First-principles data

compound, space group, case, method, remark, result, measured
MgLaAgSi2(1 0 0) surface, I-4m2, 6.4 Å film, DFT (r2SCAN), doubtful, electronic density of states near the Fermi level (within about 0.2 eV) 0.558 states/eV per atom, -
Y5NiAu4, P4/mmm, -, DFT (r2SCAN), -, electronic density of states near the Fermi level (within about 0.2 eV) 0.596 states/eV per atom, -
CaMnIrGe2(1 0 0) surface, I-4m2, 6.0 Å film, DFT (PBEsol), -, electronic density of states near the Fermi level (within about 0.2 eV) 0.477 states/eV per atom; spin polarization ratio near the Fermi energy -0.28 %; maximum local spin moment 3.185 μB, -
Sn3P4(11-20) surface, R-3m, 4.1 Å film, DFT (PBEsol), doubtful, electronic density of states near the Fermi level (within about 0.2 eV) 0.391 states/eV per atom, -
NpAsS(1 0 0) surface, P4/nmm, 9.5 Å film, DFT (LDA), -, electronic density of states near the Fermi level (within about 0.2 eV) 2.122 states/eV per atom; spin polarization ratio near the Fermi energy 92.40 %; maximum local spin moment 3.250 μB, -
V4NiGa(0 1 0) surface, Cmmm, 12.4 Å film, DFT (PBEsol), -, electronic density of states near the Fermi level (within about 0.2 eV) 1.159 states/eV per atom, -
HfAuAg, -, "(110) film, about 8 Å thick, with Cd for the outermost Ag", DFT (LDA), -, electronic density of states near the Fermi level (within about 0.2 eV) 0.684 states/eV per atom, -
Sr2NiCu, P63/mmc, -, DFT (r2SCAN), -, electronic density of states near the Fermi level (within about 0.2 eV) 0.753 states/eV per atom, -
RhPt, P4/nmm, "(101) surface, 10.2 Å film", hybrid DFT (HSE06), doubtful, electronic density of states near the Fermi level (within about 0.2 eV) 0.964 states/eV per atom, -
HfPt8, I4/mmm, -, vdW-DF2, -, electronic density of states near the Fermi level (within about 0.2 eV) 0.916 states/eV per atom, -
CeAl, Cmcm, -, HSE12, -, electronic density of states near the Fermi level (within about 0.2 eV) 0.243 states/eV per atom; spin polarization ratio near the Fermi energy 19.23 %; maximum local spin moment 0.978 μB, "ordered moment = 1.72 μB (polycrystal, for Ce, neutron scattering)"
SrNi4In2, I4/mcm, "(101) surface, 11.0 Å film", DFT (PBEsol), -, electronic density of states near the Fermi level (within about 0.2 eV) 0.843 states/eV per atom, -